First-principles data

When Ti5Ge3 (P63/mcm) is measured, a = 7.537, c = 5.223 Å (diffraction). Within DFT (PBEsol), Ti5Ge3 (space group P63/mcm) is found to have a theoretical density of 6.051 g/cc, a mean nearest-neighbour distance of 2.569 angstrom, a lattice constant a of 7.500 angstrom, a c-axis length of 5.151 angstrom and an average Ti-site bond length (first coordination sphere) of 2.913 angstrom.
In experiments on CdAl2S4 (Fd-3m), the density is 3.65 g/cm³ (spinel, metastable high-pressure phase, X-ray density) and a = 10.24 Å (powder, experimental value quoted from ICSD 43025). spinel cadmium aluminum sulfide (space group Fd-3m, no. 227) was studied in DFT (PBE), where its theoretical density equals 3.511 g/cc, its mean nearest-neighbour distance equals 2.458 angstrom, its lattice constant a equals 10.37 angstrom and its avg. NN distance at the S site (4 neighbors) equals 2.464 angstrom.
Within r2SCAN meta-GGA, GaIn$_{2}$B$_{3}$Sb$_{6}$ (space group P3m1, no. 156) is found to have a theoretical density of 5.887 g/cc, a mean nearest-neighbour distance of 2.434 angstrom, a lattice constant a of 4.064 angstrom, a c-axis length of 20.95 angstrom and an avg. NN distance at the In site (4 neighbors) of 2.737 angstrom.
Cd$_{8}$S$_{2}$Se$_{3}$Te$_{3}$ (space group Pmm2, no. 25) was studied in DFT (PBE), where its theoretical density equals 6.093 g/cc, its mean nearest-neighbour distance equals 2.725 angstrom, its lattice constant a equals 3.947 angstrom, its b equals 7.928 angstrom, its c-axis length equals 13.79 angstrom and its average Cd-site bond length (first coordination sphere) equals 2.999 angstrom.
NbMo4 (space group I4/mmm) was studied in DFT (PBE), where its theoretical density equals 9.549 g/cc, its mean nearest-neighbour distance equals 2.656 angstrom, its lattice constant a equals 2.656 angstrom, its c-axis length equals 23.50 angstrom and its avg. NN distance at the Nb site (12 neighbors) equals 2.921 angstrom.
ordered Sc$_{0.5}$Al$_{0.5}$N (space group P-6m2, no. 187) was studied in DFT (PBEsol), where its theoretical density equals 3.566 g/cc, its mean nearest-neighbour distance equals 2.032 angstrom, its lattice constant a equals 3.520 angstrom, its c-axis length equals 4.337 angstrom and its avg. NN distance at the Sc site (5 neighbors) equals 2.087 angstrom.
PbZn3SeSTe2 (space group Cm, #8) was studied in DFT (PBE), where its theoretical density equals 5.656 g/cc, its mean nearest-neighbour distance equals 2.535 angstrom, its lattice constant a equals 9.517 angstrom, its b equals 8.300 angstrom, its c-axis length equals 5.722 angstrom and its cell angle beta (conventional cell) equals 91.26 deg.
K2SbNbO6 (space group Pmm2) was studied in r2SCAN meta-GGA, where its theoretical density equals 5.103 g/cc, its mean nearest-neighbour distance equals 2.124 angstrom, its lattice constant a equals 3.979 angstrom, its b equals 7.933 angstrom, its c-axis length equals 4.008 angstrom and its avg. NN distance at the Sb site (6 neighbors) equals 1.991 angstrom.
Within DFT (PBEsol), K$_{3}$AuH$_{4}$O$_{4}$ (space group Imm2, no. 44) is found to have a theoretical density of 4.085 g/cc, a mean nearest-neighbour distance of 1.505 angstrom, a lattice constant a of 3.806 angstrom, a b of 7.313 angstrom, a c-axis length of 11.17 angstrom and an avg. NN distance at the K site (10 neighbors) of 2.748 angstrom.
Within DFT (PBE), TaSiC$_{2}$ (space group P6$_{3}$mc, no. 186) (P3m1 order with 50% unlike pairs) is found to have a theoretical density of 7.766 g/cc and a mean nearest-neighbour distance of 1.970 angstrom.
Within DFT (PBEsol), Al$_{3}$P$_{2}$As (space group Imm2, no. 44) is found to have a theoretical density of 2.841 g/cc, a mean nearest-neighbour distance of 2.381 angstrom, a lattice constant a of 3.916 angstrom, a b of 11.74 angstrom, a c-axis length of 5.535 angstrom and an avg. NN distance at the Al site (4 neighbors) of 2.398 angstrom.
Cu2InAlO4 (space group P-3m1) was studied in DFT (PBEsol), where its theoretical density equals 5.875 g/cc, its mean nearest-neighbour distance equals 1.893 angstrom, its lattice constant a equals 3.069 angstrom, its c-axis length equals 11.54 angstrom and its avg. NN distance at the In site (6 neighbors) equals 2.133 angstrom.
Within DFT (PBE), Rb$_{2}$TeF$_{6}$ (space group Fm-3m, no. 225) is found to have a theoretical density of 3.513 g/cc, a mean nearest-neighbour distance of 2.371 angstrom, a lattice constant a of 9.205 angstrom and an average F-site bond length (first coordination sphere) of 2.117 angstrom.
AgNiSn2 (space group P-3m1) was studied in DFT (PBE), where its theoretical density equals 8.202 g/cc, its mean nearest-neighbour distance equals 2.666 angstrom, its lattice constant a equals 4.149 angstrom, its c-axis length equals 5.485 angstrom and its avg. NN distance at the Ni site (8 neighbors) equals 2.666 angstrom.
NiTaSe$_{2}$Te$_{2}$ (space group P-6m2, no. 187) was studied in rVV10, where its theoretical density equals 7.693 g/cc, its mean nearest-neighbour distance equals 2.623 angstrom, its lattice constant a equals 3.598 angstrom, its c-axis length equals 12.56 angstrom and its avg. NN distance at the Ni site (6 neighbors) equals 2.590 angstrom.
SnMoSe$_{3}$Te (space group P3m1, no. 156) was studied in r2SCAN+rVV10, where its theoretical density equals 6.398 g/cc, its mean nearest-neighbour distance equals 2.736 angstrom, its lattice constant a equals 3.377 angstrom, its c-axis length equals 15.22 angstrom and its avg. NN distance at the Sn site (6 neighbors) equals 3.039 angstrom.
Ga3NPAs (space group P3m1) was studied in r2SCAN meta-GGA, where its theoretical density equals 5.060 g/cc, its mean nearest-neighbour distance equals 2.184 angstrom, its lattice constant a equals 3.700 angstrom, its c-axis length equals 9.107 angstrom and its average Ga-site bond length (first coordination sphere) equals 2.264 angstrom.
SrNbO$_{3}$ (space group Imma, no. 74) was studied in DFT (PBE), where its theoretical density equals 5.688 g/cc, its mean nearest-neighbour distance equals 2.162 angstrom, its lattice constant a equals 5.732 angstrom, its b equals 8.097 angstrom, its c-axis length equals 5.750 angstrom and its avg. NN distance at the Nb site (6 neighbors) equals 2.036 angstrom.
Within r2SCAN meta-GGA, AgInSb$_{2}$ (space group P-6m2, no. 187) is found to have a theoretical density of 7.309 g/cc, a mean nearest-neighbour distance of 2.937 angstrom, a lattice constant a of 4.434 angstrom, a c-axis length of 12.44 angstrom and an avg. NN distance at the Sb site (6 neighbors) of 3.003 angstrom.
CoPtCu$_{2}$ (space group Pmmm, no. 47) was studied in DFT (PBEsol), where its theoretical density equals 12.94 g/cc, its mean nearest-neighbour distance equals 2.512 angstrom, its lattice constant a equals 2.643 angstrom, its b equals 3.559 angstrom, its c-axis length equals 5.198 angstrom and its avg. NN distance at the Pt site (12 neighbors) equals 2.611 angstrom.
In experiments on PbSnS2 (teallite, Pnma), the density is 6.36 g/cm³ (measured on mineral). PbSnS$_{2}$ (space group P4/mmm, no. 123) was studied in DFT (PBE), where its theoretical density equals 6.232 g/cc, its mean nearest-neighbour distance equals 2.960 angstrom, its lattice constant a equals 4.190 angstrom, its c-axis length equals 5.919 angstrom and its avg. NN distance at the S site (6 neighbors) equals 2.962 angstrom.
MnAuAl$_{4}$ (space group I422, no. 97) was studied in DFT (PBE), where its theoretical density equals 6.060 g/cc, its mean nearest-neighbour distance equals 2.628 angstrom, its lattice constant a equals 6.164 angstrom, its c-axis length equals 5.190 angstrom and its avg. NN distance at the Au site (10 neighbors) equals 2.634 angstrom.
Within DFT (PBE), LaEuAl$_{8}$ (space group Cmmm, no. 65) is found to have a theoretical density of 3.960 g/cc, a mean nearest-neighbour distance of 2.750 angstrom, a lattice constant a of 6.173 angstrom, a b of 11.16 angstrom, a c-axis length of 6.171 angstrom and an avg. NN distance at the La site (16 neighbors) of 3.439 angstrom.
Within DFT (PBEsol), InBaH3 (space group Pm-3m) is found to have a theoretical density of 5.546 g/cc, a mean nearest-neighbour distance of 2.297 angstrom, a lattice constant a of 4.243 angstrom and an avg. NN distance at the In site (6 neighbors) of 2.122 angstrom.